Cu2O3 (space group Fdd2, orthorhombic) / HSE (remark: relaxed again to a c axis 6% longer than its try's) / bulk modulus calculated with the HSE06 hybrid functional: 110 GPa / shear modulus calculated with the HSE06 hybrid functional: 61 GPa / E (HSE06): 154 GPa
RbSc2F7 (space group I4/mmm, tetragonal) / HSE / bulk modulus calculated with the HSE06 hybrid functional: 49 GPa / shear modulus calculated with the HSE06 hybrid functional: 29 GPa / E (HSE06): 73 GPa
PbMg(CO3)2 (space group R-3, rhombohedral) / HSE / bulk modulus calculated with the HSE06 hybrid functional: 87 GPa / shear modulus calculated with the HSE06 hybrid functional: 37 GPa / E (HSE06): 98 GPa
LiVO3 (space group C2/m) / HSE / bulk modulus calculated with the HSE06 hybrid functional: 53 GPa / shear modulus calculated with the HSE06 hybrid functional: 24 GPa / E (HSE06): 62 GPa
Tl2SrO4 (space group Fd-3m, cubic) / HSE / bulk modulus calculated with the HSE06 hybrid functional: 113 GPa / shear modulus calculated with the HSE06 hybrid functional: 24 GPa / E (HSE06): 66 GPa
Cs2KAs (space group P63/mmc) / HSE / bulk modulus calculated with the HSE06 hybrid functional: 12 GPa / shear modulus calculated with the HSE06 hybrid functional: 6 GPa / E (HSE06): 15 GPa
rhombohedral BaTiO3 / HSE / bulk modulus calculated with the HSE06 hybrid functional: 110 GPa / shear modulus calculated with the HSE06 hybrid functional: 45 GPa / E (HSE06): 119 GPa [experiment: bulk modulus = 124 GPa (rhombohedral perovskite, 175 K, high-pressure neutron powder diffraction); BaTiO3 (P4mm): Young's modulus = 105 GPa (poled ceramic); BaTiO3 (tetragonal, P4mm): shear modulus = 67 GPa (polycrystal, 293 K)]
NiHfS2 (space group Pnma) / HSE / bulk modulus calculated with the HSE06 hybrid functional: 104 GPa / shear modulus calculated with the HSE06 hybrid functional: 59 GPa / E (HSE06): 148 GPa
Ca2AlSbO6 (space group P21/c, monoclinic) / HSE / bulk modulus calculated with the HSE06 hybrid functional: 183 GPa / shear modulus calculated with the HSE06 hybrid functional: 106 GPa / E (HSE06): 266 GPa
tetragonal Pr2MoO6 (space group I41/acd, tetragonal) / HSE / bulk modulus calculated with the HSE06 hybrid functional: 105 GPa / shear modulus calculated with the HSE06 hybrid functional: 48 GPa / E (HSE06): 126 GPa
Th2(CN2)N2 (space group P-1, triclinic) / HSE / bulk modulus calculated with the HSE06 hybrid functional: 128 GPa / shear modulus calculated with the HSE06 hybrid functional: 51 GPa / E (HSE06): 135 GPa
KRe3O2N4 (space group Amm2, orthorhombic) / HSE / bulk modulus calculated with the HSE06 hybrid functional: 104 GPa / shear modulus calculated with the HSE06 hybrid functional: 52 GPa / E (HSE06): 133 GPa
layered LiCoO2 (space group R-3m) / HSE / bulk modulus calculated with the HSE06 hybrid functional: 167 GPa / shear modulus calculated with the HSE06 hybrid functional: 104 GPa / E (HSE06): 258 GPa [experiment: bulk modulus = 149 GPa (powder, high-pressure X-ray diffraction), shear modulus = 80 GPa (pulse-echo ultrasound), Young's modulus = 198 GPa (pulse-echo ultrasound)]
CrVO4-type AlPO4 / HSE / bulk modulus calculated with the HSE06 hybrid functional: 130 GPa / shear modulus calculated with the HSE06 hybrid functional: 100 GPa / E (HSE06): 238 GPa [experiment: bulk modulus = 118 GPa; AlPO4 (berlinite, P3121): shear modulus = 33 GPa (298 K, isotropic average, constant electric field)]
rhombohedral perovskite HgTiO3 (space group R-3c, rhombohedral) / HSE / bulk modulus calculated with the HSE06 hybrid functional: 212 GPa / shear modulus calculated with the HSE06 hybrid functional: 92 GPa / E (HSE06): 242 GPa
trigonal Y2O2S / HSE / bulk modulus calculated with the HSE06 hybrid functional: 126 GPa / shear modulus calculated with the HSE06 hybrid functional: 71 GPa / E (HSE06): 179 GPa
BaNbO2N (space group P4mm, tetragonal) / HSE / bulk modulus calculated with the HSE06 hybrid functional: 90 GPa / shear modulus calculated with the HSE06 hybrid functional: 57 GPa / E (HSE06): 141 GPa
CoBO3 (space group C2/c) / HSE / bulk modulus calculated with the HSE06 hybrid functional: 297 GPa / shear modulus calculated with the HSE06 hybrid functional: 205 GPa / E (HSE06): 500 GPa
SrMgF4 (space group Cmc21, orthorhombic) / HSE / bulk modulus calculated with the HSE06 hybrid functional: 70 GPa / shear modulus calculated with the HSE06 hybrid functional: 33 GPa / E (HSE06): 85 GPa